[DFT-LDA] 3R-NbSe2 [R3m], sheet, 2 layers (remark: doubtful: the result may have an error that comes from the set-up or the analysis): work function = 5.9 eV [experiment: NbSe2 (P63/mmc): work function 5.9 eV]
[r2SCAN meta-GGA] (110)-oriented MnCoPd2 surface [Pmmm], 4.4 Å slab: work function = 4.7 eV
[DFT (PBE)] (100)-oriented PtPdSi2 surface [Pmn2_1], 3.6 Å slab: work function = 4.9 eV
[DFT (PBE)] (010)-oriented MnP-type platinum monosilicide surface, 9.0 Å slab: work function = 4.9 eV [experiment: PtSi (Pnma): work function 5.4 eV (approximate mid-value of reported values)]
[DFT (PBEsol)] NbHfSe2Te2 [P2/m], two-dimensional structure, N = 2 layers: work function = 4.8 eV
[DFT-LDA] 4H-Ag [P63/mmc], (0001) surface, 16.4 Å film: work function = 4.9 eV [experiment: Ag (phase not stated): work function 4.3 eV (average of many determinations)]
[HSE06 hybrid DFT] (100)-oriented RuAl2 surface [I4/mmm], 12.5 Å slab: work function = 4.2 eV
[DFT (PBEsol)] (10-11)-oriented SiSn surface [R-3m], 10.7 Å thick hydrogen-passivated film: work function = 4.0 eV
[PBE+D3(BJ)] (100)-oriented Li3AlGa2O6 surface [C2/m], 4.2 Å slab: work function = 4.9 eV
[DFT (PBEsol)] (001)-oriented CoPtGeSi surface [P2_1], 11.0 Å slab: work function = 5.2 eV
[DFT (PBEsol)] (001)-oriented Ni3Al4 surface [C2/m], 9.0 Å slab: work function = 4.5 eV
[r2SCAN meta-GGA] NbCo2Al [P4/mmm], (110) surface, 5.9 Å film: work function = 4.3 eV
[DFT (PBE)] palladium (Pd) [Fm-3m], (111) surface, 20.5 Å slab: work function = 5.2 eV [experiment: work function 5.55 eV ((111) face)]
[WC] (11-20)-oriented YAl2Si2 surface [P-3m1], 4.2 Å slab: work function = 3.9 eV
[r2SCAN+rVV10+SOC] (010)-oriented CaPtGa surface [Pnma], 6.6 Å slab: work function = 3.4 eV
[DFT (PBEsol)] (010)-oriented TaNbW2Mo2 surface [Amm2], 9.0 Å slab: work function = 4.7 eV
[DFT-LDA] (101)-oriented CuAl2-type chromium diantimonide surface, 10.8 Å slab: work function = 4.6 eV
[DFT (PBEsol)] (010)-oriented HfTaSi surface [Ima2], 6.3 Å slab: work function = 3.5 eV
[DFT-LDA] TiSnS2Se2, substitutional Bi on the Sn site in a sheet, 16.7% Bi doping: work function = 6.1 eV
[DFT (PBE)] Ta4N5 [I4/m], (001) surface, 8.5 Å film: work function = 3.1 eV
[DFT (PBE)] TiGa3, (100) film, about 8 Å thick: work function = 4.3 eV
[DFT (PBEsol)] (010)-oriented NaMnH4 surface [Cmmm], 6.8 Å slab: work function = 4.6 eV
[r2SCAN meta-GGA] ZrSnSe4, two-dimensional structure: work function = 6.2 eV
[DFT-LDA] (100)-oriented Nb2W3Mo2 surface [C2/m], 14.8 Å slab: work function = 4.1 eV
[DFT (PBEsol)] (001)-oriented PdNi2 surface [C2/c], 8.4 Å slab: work function = 5.2 eV
[r2SCAN+D3(BJ)] beta-LiAl [Fd-3m], (110) surface, 20.2 Å film: work function = 4.1 eV
[DFT (PBE)] (11-20)-oriented PtAu surface [P-6m2], 9.7 Å slab: work function = 5.1 eV
[DFT (PBE)] CuZnSn [Fmmm], (110) surface, 9.1 Å film: work function = 4.3 eV
[DFT (PBEsol)] CuSe2 [Pnnm], (010) surface, 9.2 Å film: work function = 5.1 eV
[DFT (PBE)] Ta2VS6, two-dimensional structure: work function = 5.9 eV
[WC] (010)-oriented Sb4SeTe5 surface [C2/m], 6.3 Å slab: work function = 4.8 eV
[r2SCAN meta-GGA] LuAl3 [P63/mmc], (0001) surface, 9.2 Å film: work function = 4.0 eV